Rh2ThSi2 (space group I4/mmm); r²SCAN; mean atomic volume 17.1 A^3/atom
Sn3NiBa (space group I4mm); r2SCAN+rVV10; mean atomic volume 25.2 A^3/atom
rocksalt BiLa; GGA-PBE; mean atomic volume 36.9 A^3/atom
SnRbCl3 (space group Pnma); r2SCAN+rVV10; mean atomic volume 29.0 A^3/atom
Cu3ZrAs2 (space group P-3m1); r²SCAN; mean atomic volume 15.2 A^3/atom
SrMo2N3 (space group P-6m2); r2SCAN+rVV10; mean atomic volume 11.5 A^3/atom
UCu4Au (space group F-43m); r²SCAN; mean atomic volume 15.1 A^3/atom
NpGa2Ge (space group P4/mmm); r²SCAN; mean atomic volume 19.4 A^3/atom
BaCu4Se3 (space group R-3m); r²SCAN; mean atomic volume 20.1 A^3/atom
HfAlCuSe4 (space group I-4); r2SCAN+rVV10; mean atomic volume 24.6 A^3/atom
PdNa2F4 (space group P21/c); r2SCAN+rVV10; mean atomic volume 13.3 A^3/atom
Pd2Sr3As3 (space group Cmcm); r²SCAN; mean atomic volume 24.6 A^3/atom
BaZnO2 (space group P3121); r²SCAN; mean atomic volume 16.8 A^3/atom; vs lab value: volume = 16.84 Å³/atom (diffraction)
Y3Te2Se2 (space group R-3m); optB86b-vdW; mean atomic volume 29.9 A^3/atom
PtLaSb (space group P63/mmc); r²SCAN; mean atomic volume 25.6 A^3/atom
Li3CsO2 (space group P-3m1); r²SCAN; mean atomic volume 12.3 A^3/atom